ordered Mg0.5Zn0.5Se (space group P-4m2) by G0W0 with the Wannier-Mott model (from r2SCAN) (remark: with the binding by the Wannier-Mott model) => calculated optical bandgap at the G0W0/BSE level 3.48 eV, lowest direct exciton energy (G0W0+BSE) 3.48 eV
ScAsO3 (space group R3m) by G0W0 with the Bethe-Salpeter equation (from r2SCAN) (remark: estimated for the indirect exciton, with the direct one at 5.97 eV) => calculated optical bandgap at the G0W0/BSE level 5.65 eV
barium tellurite (space group P21/m) by G0W0 with the Bethe-Salpeter equation (from r2SCAN) => calculated optical bandgap at the G0W0/BSE level 4.08 eV, lowest direct exciton energy (G0W0+BSE) 4.08 eV, calculated electron–hole binding energy counted in the optical gap E_opt 0.70 eV; vs experiment: optical gap = 3.8 eV (from a Tauc plot for direct transitions, at an unstated temperature, by diffuse reflectance, on a powder)
ordered Mg0.75Zn0.25O (space group Pm-3m) by G0W0 with the Bethe-Salpeter equation (from r2SCAN) (remark: estimated for the indirect exciton, with the direct one at 6.11 eV) => calculated optical bandgap at the G0W0/BSE level 4.82 eV
BaSnS2 (space group P21/c) by G0W0 with the Wannier-Mott model (from r2SCAN) (remark: estimated for the indirect exciton, with the direct one at 2.80 eV, and with the binding by the Wannier-Mott model) => calculated optical bandgap at the G0W0/BSE level 2.65 eV; vs experiment: band gap = 2.4 eV (monoclinic)
olivine-type Mg2SnSe4 by G0W0 with the Wannier-Mott model (from r2SCAN) (remark: with the binding by the Wannier-Mott model) => calculated optical bandgap at the G0W0/BSE level 2.84 eV
Bi2TiO5 (space group Cmc21) by G0W0 with the Bethe-Salpeter equation (from r2SCAN) => calculated optical bandgap at the G0W0/BSE level 4.10 eV, lowest direct exciton energy (G0W0+BSE) 4.10 eV, calculated electron–hole binding energy counted in the optical gap E_opt 0.24 eV